Computed values

Task: estimate the HSE12s result for ZrNbN2 in P4/mmm.
Answer: density of states N(E) averaged over approximately EF ± 0.4 eV 0.396 states/eV per atom

Q: What does r2SCAN give for monoclinic Hg1 Se2 Te1 Zn2 in Cm, #8 (+2.25% shear strain between [100] and [010])?
A: The lowest ω_opt(Γ) (< 0 if imaginary) is 21.34 cm-1.

Q: What does LDA give for monoclinic I2 Se2 Zr1 in C2/m, #12 (+2% biaxial strain in the (001) plane)?
A: The theoretical smallest valence-to-conduction band gap at the same k-point is 1.039 eV.

Q: What does PBEsol give for YAuOSe in P4/nmm?
A: The average volume per atom is 18 Å³/atom.

Q: What does WC give for monoclinic Cl1 Cs1 O2 Rb1 in Cm, #8?
A: The density of states N(E) averaged over approximately EF ± 0.2 eV is 1.862 states/eV per atom.

Task: estimate the PET-OMAD-S (machine-learned potential) result for monoclinic Be3 Se1 Te3 Zn1 in Pm, #6.
Answer: lowest ω_opt(Γ) (< 0 if imaginary) 53.28 cm-1

Task: estimate the BLYP result for monoclinic K3 Na1 O10 S4 in Pm, #6 (remark: doubtful: it includes the strain energy of another functional's geometry).
Answer: enthalpy of formation -1.6 eV atom⁻¹

In experiments on unstrained AgAlSe2 (I-42d), the band gap is 2.55 eV.
Task: estimate the PBE0 result for AgAlSe2 in P3m1 (+1.5% uniaxial strain along [1-100]).
Answer: theoretical smallest valence-to-conduction band gap at the same k-point 2.674 eV, E_strain 1.118 meV atom⁻¹ and uniaxial stress (tension positive) 1.084 GPa

Q: What does rVV10 give for monoclinic zirconium titanium telluride (ZrTiTe4) in C2/m, #12 (+2.4% uniaxial strain along [100], other dimensions held)?
A: The ⟨dNN⟩ is 2.852 Å, the distance from zirconium to the closest atom in its first coordination shell is 2.917 Å and the longest center-to-vertex distance in the Zr coordination polyhedron is 2.924 Å.

Q: What does PET-MAD-S 1.6 (machine-learned potential) give for rhombohedral Hf1 S6 Se2 Sn3 in R-3m, #166?
A: The enthalpy of formation is -0.8 eV atom⁻¹.

Task: estimate the LDA result for AlInAsBi in Pmm2.
Answer: average volume per atom 29 Å³/atom

Task: estimate the PET-MAD-S 1.6 (machine-learned potential) result for HfTa2C2 in Immm.
Answer: average volume per atom 14 Å³/atom

When MgTe (phase not stated) is measured, the band gap is 3.49 eV.
Q: What does HSE06 give for tetragonal magnesium telluride in P4_2/mnm, #136?
A: The theoretical energy band gap is 3.3 eV.

Q: What does rev-vdW-DF2 give for tetragonal sodium iron iodide (NaFeI4) in I-4, #82 (remark: not the ground state; doubtful: it includes the strain energy of another functional's geometry)?
A: The enthalpy of formation is -0.8 eV atom⁻¹.

Q: What does rSCAN give for tetragonal intermetallic MoCu2Al in P4mm, #99?
A: The average volume per atom is 13 Å³/atom.

Q: What does GW (G₀W₀@r²SCAN) give for Sc3Al2N5 in R-3m (+2% biaxial strain in the (0001) plane)?
A: The theoretical smallest valence-to-conduction band gap at the same k-point is 2.937 eV.

Q: What does PET-OMAD-S (machine-learned potential) give for monoclinic As1 Ba4 Bi1 Hg2 Sb2 in Pm, #6?
A: The VRH shear modulus G is 11.56 GPa, the Young's modulus (Voigt–Reuss–Hill average) is 30.65 GPa, the max. Γ phonon freq. (computed cell) is 155.9 cm-1, the Poisson's ratio from the Hill-averaged bulk and shear moduli is 0.326, the longitudinal wave velocity of the polycrystalline aggregate is 2.541 km s⁻¹ and the transverse wave speed cT in a polycrystalline solid is 1.292 km s⁻¹.

Task: estimate the PET-OMat-S (machine-learned potential) result for tetragonal intermetallic CuCo2Al3 in P4/mmm, #123.
Answer: enthalpy of formation -0.5 eV atom⁻¹

Task: estimate the r2SCAN result for tetragonal cobalt nickel gallium germanide (CoNi3Ga4Ge4) in I-42m, #121 (-3.6% uniaxial strain along [110], other dimensions held) (remark: without LO-TO splitting).
Answer: top zone-centre optical mode 284 cm-1

Q: What does r²SCAN+D3(BJ) give for TaNbCTe2 in C2/m?
A: The density of states N(E) averaged over approximately EF ± 0.2 eV is 0.219 states/eV per atom.

Task: estimate the r2SCAN result for GaAlIn2PAs3 in Pmm2.
Answer: average volume per atom 25 Å³/atom

Task: estimate the PET-OMat-S (machine-learned potential) result for tetragonal intermetallic Ca3MgCu2 in P4/mmm, #123 (+0.5% biaxial strain in the (100) plane).
Answer: lowest ω_opt(Γ) (< 0 if imaginary) 66.53 cm-1

Q: What does HSE06 give for hexagonal tungsten titanium nitride (W4TiN5) in P-6m2, #187?
A: The density of states N(E) averaged over approximately EF ± 0.2 eV is 0.317 states/eV per atom.

Q: What does PET-OMAD-S (machine-learned potential) give for rhombohedral As1 B2 Sb1 in R3m, #160?
A: The average volume per atom is 16 Å³/atom.

Q: What does PBEsol give for tetragonal intermetallic YMn2Pb2 in I4/mmm, #139 (remark: not the ground state)?
A: The lowest ω_opt(Γ) (< 0 if imaginary) is 46.87 cm-1.

Task: estimate the TM result for Sc2LaNi in P4mm.
Answer: enthalpy of formation -0.1 eV atom⁻¹

Task: estimate the HSE06+D3 result for trigonal Cl2 S1 Sr2 in P-3m1, #164.
Answer: mass density 3.112 g/cm3, ⟨dNN⟩ 2.912 Å, unit-cell parameter a 4.367 Å, cell parameter along the c axis 8.986 Å and mean distance between the strontium site and the 6 closest atoms 2.963 Å

Task: estimate the r2SCAN result for trigonal S7 Se1 Sn1 W3 in P3m1, #156.
Answer: density of states N(E) averaged over approximately EF ± 0.4 eV 0.048 states/eV per atom

Task: estimate the HSE06 result for trigonal hafnium zirconium platinum selenide (HfZrPtSe6) in P3m1, #156 (+0.5% biaxial strain in the (0001) plane).
Answer: theoretical smallest valence-to-conduction band gap at the same k-point 1.369 eV

Q: What does r²SCAN+SOC give for cubic yttrium indium nitride (Y3InN) in Pm-3m, #221 (+2.25% biaxial strain in the (001) plane)?
A: The average volume per atom is 23 Å³/atom.

Task: estimate the LDA result for cubic intermetallic V6IrAu in Pm-3, #200.
Answer: average volume per atom 13 Å³/atom

Task: estimate the MS2 result for tetragonal potassium sodium cadmium telluride (KNaCdTe2) in I-4m2, #119.
Answer: enthalpy of formation -0.8 eV atom⁻¹